{"compound": "Sn3CO8", "space_group": "C2", "method": "GGA-PBE", "harmonic average of the effective mass of holes over crystal directions [m_e]": 3.106}
{"compound": "W3MoS4Te4", "space_group": "Pm, #6", "method": "LAK", "calculated band gap [eV]": 0.00}
{"compound": "Mg3SnO4", "space_group": "Cm", "method": "DFT-LDA", "atomic volume [Å³/atom]": 13.1}
{"compound": "PbSn5O6", "space_group": "P4mm, #99", "system": "+1.5% biaxial strain in the (001) plane", "method": "rev-vdW-DF2", "calculated band gap [eV]": 0.51}
{"compound": "LiGd4CuO7", "space_group": "C2/m, #12", "method": "PBE+U", "largest local magnetic moment (spin contribution) [μB]": 6.840}
{"compound": "Ba3Al2Si2", "space_group": "Immm, #71", "system": "+1% biaxial strain in the (010) plane", "method": "GGA-PBEsol", "d_max from Si to its first coordination shell [Å]": 2.542, "lattice strain perpendicular to the (010) planes [%]": -0.618}
{"compound": "strontium magnesium niobate (Sr3MgNb2O9)", "space_group": "P-3m1, #164", "system": "+1% uniaxial strain along [11-20]", "method": "WC", "remark": "doubtful: it includes the strain energy of another functional's geometry", "strain energy [meV per atom]": 2.275}
{"compound": "Sc3PO7", "space_group": "R3m, #160", "method": "MACE-MPA-0 (machine-learned potential)", "remark": "without LO-TO splitting", "highest Γ-point phonon frequency [cm⁻¹]": 976}
{"compound": "ordered Sn0.5Ge0.5S", "space_group": "P21/m, #11", "method": "GW (G0W0@PBEsol)", "calculated lowest direct band-gap energy E_dir [eV]": 1.322}
{"compound": "Ag6GaSb", "space_group": "P-6m2", "method": "rev-vdW-DF2", "density of states within about 0.2 eV of the Fermi energy [states/eV per atom]": 0.274}
{"compound": "ordered Ge0.25Si0.75O2", "space_group": "P-4, #81", "method": "HSE06@PBE", "calculated band gap [eV]": 7.11}
{"compound": "MnAsO2F2", "space_group": "C2/c", "method": "PBE+U", "atomic volume [Å³/atom]": 13.2}
{"compound": "Sb10Te3", "space_group": "R-3m, #166", "method": "GGA-PBEsol", "atomic volume [Å³/atom]": 30.5, "experimental value": "volume = 30.84 Å³/atom (293 K, diffraction)"}
{"compound": "ordered GaSe0.25S0.75", "space_group": "Pm, #6", "method": "GGA-PBEsol", "harmonic average of the effective mass of holes over crystal directions [m_e]": 0.535}
{"compound": "Sr3AlNbO7", "space_group": "I4mm, #107", "system": "+0.5% biaxial strain in the (001) plane", "method": "MACE-MPA-0 (machine-learned potential)", "atomic volume [Å³/atom]": 13.8}
{"compound": "Ti2HfMoSi4", "space_group": "Pmm2, #25", "system": "at 6 GPa", "method": "GGA-PBE", "a-axis lattice constant [Å]": 3.575, "b lattice parameter [Å]": 7.512, "unit-cell parameter c [Å]": 4.409, "density [g/cm^3]": 6.767, "mean distance to the closest neighbouring atom [Å]": 2.575, "minimum first-shell distance around Si [Å]": 2.551}
{"compound": "cubic aluminium phosphide", "method": "DFT-LDA", "calculated band gap [eV]": 1.42, "experimental value": "band gap = 2.45 eV (300 K)"}
{"compound": "titania (TiO2)", "space_group": "P42/nmc, #137", "system": "on the lattice of ZrO2", "method": "HSE03", "calculated band gap [eV]": 2.82, "experimental value": "unstrained TiO2 (anatase, I41/amd): band gap = 3.2 eV"}
{"compound": "Ga3ScAl2N6", "space_group": "P31m, #157", "system": "+1% biaxial strain in the (0001) plane", "method": "GGA-PBE", "CBM effective mass [m_e]": 0.23}
{"compound": "Zn4TeSe3", "space_group": "P-43m", "method": "Stillinger-Weber (force field)", "longitudinal wave speed cL in a polycrystal [km/s]": 4.657, "aggregate shear-wave velocity VS [km/s]": 2.479, "ΘD (elastic) [K]": 284.6}
{"compound": "B-niobia", "space_group": "C2/c, #15", "system": "+1.6% uniaxial strain along [010], other dimensions held", "method": "GGA-PBEsol", "strain energy [meV per atom]": 1.813, "stress along the uniaxial loading direction (positive for tension) [GPa]": 3.042}
{"compound": "ScGe2TaO6", "space_group": "Fm-3m", "method": "GGA-PBEsol", "a-axis lattice constant [Å]": 7.970, "density [g/cm^3]": 6.129, "mean distance to the closest neighbouring atom [Å]": 2.137}
{"compound": "ordered InSe0.5S0.5", "system": "ultrathin sheet", "method": "GGA-PBE", "remark": "doubtful", "VBM depth below vacuum [eV]": 6.04}
{"compound": "CoNiAl", "space_group": "P3m1, #156", "system": "-1.5% biaxial strain in the (10-10) plane", "method": "GGA-PBEsol", "total magnetic moment per atom [μB per atom]": 0.32}
{"compound": "LiAgAu2Br8", "space_group": "P-1", "method": "PBE+D3(BJ)", "CBM effective mass [m_e]": 0.92}
{"compound": "Sr2TaSnO6", "space_group": "P4/mmm, #123", "method": "GGA-PBE", "atomic volume [Å³/atom]": 14.3}
{"compound": "Na2CoSnO4", "space_group": "C2/m, #12", "system": "+1% biaxial strain in the (001) plane", "method": "GGA-PBE", "largest local magnetic moment (spin contribution) [μB]": 2.499, "strain energy [meV per atom]": 1.400, "average in-plane normal stress (+ tensile, − compressive) [GPa]": 1.855}
{"compound": "Ti4In2CN", "space_group": "P-3m1, #164", "system": "+3% uniaxial strain along [11-20]", "method": "DFT-LDA", "density of states within about 0.2 eV of the Fermi energy [states/eV per atom]": 0.385}
{"compound": "CdI2-type tin(IV) selenide", "system": "at 1 GPa", "method": "DFT-LDA", "minimum optical phonon frequency ω_min at the Γ point (imaginary modes negative) [cm⁻¹]": 135.3}
{"compound": "KNbO3", "space_group": "Amm2", "method": "PBE0@PBE", "calculated band gap [eV]": 4.71}
{"compound": "HfVGa4", "space_group": "Pmmm, #47", "method": "DFT-LDA", "remark": "doubtful: it includes the strain energy of another functional's geometry", "ΔEf [eV/atom]": -0.15}
{"compound": "BaSrBi", "space_group": "I4/mmm, #139", "system": "+2% biaxial strain in the (001) plane", "method": "SevenNet-0 (machine-learned potential)", "atomic volume [Å³/atom]": 44.4}